First-principles data

Compound; Space group; System; Method; Remark; Result; measured
(001)-oriented NiZnAs surface; P4/nmm, #129; 5.5 Å thick film; DFT (r2SCAN); -; work function 4.72 eV; -
molybdite (MoO3); -; Fe on the Mo site, 12.5% Fe doping; rVV10; -; "net spin moment of the cell 2 μB; largest spin moment on one atom 1.152 μB"; -
(10-10)-oriented Zr2N surface; P-3m1, #164; 5.6 Å thick film; WC; -; density of states within about 0.2 eV of the Fermi level 1.279 states/eV per atom; -
Sr2SnO4; Cmce, #64; Rh on the Sn site, 1 of 4 replaced; DD-RSH-CAM; -; "calculated widest gap near the Fermi level 4.041 eV; calculated gap between filled and empty levels 4.041 eV; net spin moment of the cell 1 μB; largest spin moment on one atom 0.808 μB"; undoped Sr2SnO4 (Cmce): optical gap 4.6 eV (roughly, at an unstated temperature, by optical absorption)
Sc2IrPd3Si4; C222, #21; Ag on the Pd site (4-fold site), 1 of 9 replaced; DFT (r2SCAN); -; substitution energy 1.99 eV; -
(100)-oriented MnCo surface; Pmma, #51; 9.7 Å thick film; DFT-LDA; doubtful: it includes the strain energy of another functional's geometry; surface energy 3.48 J/m2; -
Pd13Ag3; Amm2, #38; neutral Pd-site vacancy (site 4 of 7), palladium-rich, 32 atoms/cell; DFT (r2SCAN); -; formation energy 1.20 eV; -
KMgSbCl6; P312, #149; Ge on the Sb site, 16.7% Ge doping; hybrid DFT (HSE06); -; "calculated widest gap near the Fermi level 2.317 eV; calculated gap between filled and empty levels 1.095 eV; net spin moment of the cell 1 μB; largest spin moment on one atom 0.295 μB"; -
Cd2Hg2S3Te; Pm, #6; neutral antisite Cd on the Hg sublattice (next to 3 S and 1 Te), 32-atom host supercell, chemical potentials taken from the elemental phases; hybrid DFT (HSE06); doubtful: it includes the strain energy of another functional's geometry; formation energy -0.96 eV; -
Y8ZnP3Te4; R-3m, #166; neutral interstitial P, 32-atom host supercell, chemical potentials taken from the elemental phases; r2SCAN+SOC; doubtful: it includes the strain energy of another functional's geometry; formation energy -1.05 eV; -
MgZn3S4; Cm, #8; Ga on the Zn site (site 1 of 3), 1 of 12 replaced; RS-DDH; -; "calculated widest gap near the Fermi level 2.254 eV; calculated gap between filled and empty levels 0.000 eV"; Zn0.75Mg0.25S (alloy, P63mc): band gap 3.95 eV (film, 300 K, optical transmission)
Cu2Ga2S3Te; C2; Pb substituting for Ga, 1 in 8; DFT (PBEsol); doubtful; "net spin moment of the cell 0.408 μB; largest spin moment on one atom 0.052 μB"; -
BeAs2; C2/c, #15; P on the As site (site 2 of 5), 1 of 16 replaced; GW (G0W0 from PBE); -; "calculated widest gap near the Fermi level 0.936 eV; calculated gap between filled and empty levels 0.936 eV"; -
ZnSe; Cm, #8; Mg on the Zn site (site 3 of 6), 1 of 18 replaced; hybrid DFT (HSE06); -; "calculated widest gap near the Fermi level 2.490 eV; calculated gap between filled and empty levels 2.490 eV"; undoped ZnSe (phase not stated): band gap 2.81 eV (single crystal, 80 K, direct, optical absorption)
ScIn2N3; Immm, #71; neutral antisite Sc on the In sublattice, 30-atom host supercell, chemical potentials taken from the elemental phases; r2SCAN+rVV10; doubtful: it includes the strain energy of another functional's geometry; formation energy -4.47 eV; -
MoCr4Pt; F-43m; -; hybrid DFT (HSE06); -; density of states within about 0.4 eV of the Fermi level 0.740 states/eV per atom; -
TaNb6In; Pm-3, #200; neutral antisite Nb on the Ta sublattice, 32-atom host supercell, chemical potentials taken from the elemental phases; MACE-MPA-0 (machine-learned potential); -; formation energy 0.18 eV; -
(11-20)-oriented Hf2AlC MAX phase surface; P63/mmc, #194; 8.1 Å thick film; DFT (r2SCAN); -; work function 3.18 eV; -
(100)-oriented Zn2InAl2 surface; I4/mmm, #139; 4.0 Å thick film; DFT-LDA; doubtful; density of states within about 0.2 eV of the Fermi level 0.584 states/eV per atom; -
(100)-oriented ZrNi2Si2 surface; P4/nmm, #129; 3.8 Å thick film; DFT (r2SCAN); -; "mean distance to the nearest neighbour 2.343 Å; distance between the film's outermost nuclei 2.233 Å; shortest distance between two atoms 2.259 Å"; -
Ba2Ir3O9; I23, #197; P on the O site (site 2 of 2), 1 of 18 replaced; AM05; -; density of states within about 0.4 eV of the Fermi level 0.502 states/eV per atom; -
Sr2Ni4SnSb3; P-4m2, #115; neutral Sb-site vacancy (4-fold site), 30-atom host supercell, chemical potentials taken from the elemental phases; DFT (PBEsol); -; formation energy 2.29 eV; -
TiV2Se6; -; neutral Ti-on-V antisite in a sheet, 27-atom cell, from the pure elements; MS-B86bl; doubtful: it includes the strain energy of another functional's geometry; formation energy -1.25 eV; -
Sn2Si6C2Ge5P; Cm; far pair; DFT (r2SCAN); -; "lattice constant a 22.48 Å; lattice constant b 7.665 Å; lattice constant c 7.685 Å; shortest distance between the two P atoms 5.658 Å"; -